DFT results

* orthorhombic Ba2O6TiZr [Imm2, orthorhombic], lattice fixed to that of Pb2ZrTiO6: LDA (remark: doubtful) calculated E_g 2.30 eV [experiment: unstrained Ba2O6TiZr (alloy, Pm-3m): band gap 3.3 eV (diffuse reflectance)]
* AuS2 [Fmmm]: LAK calculated E_g 0.00 eV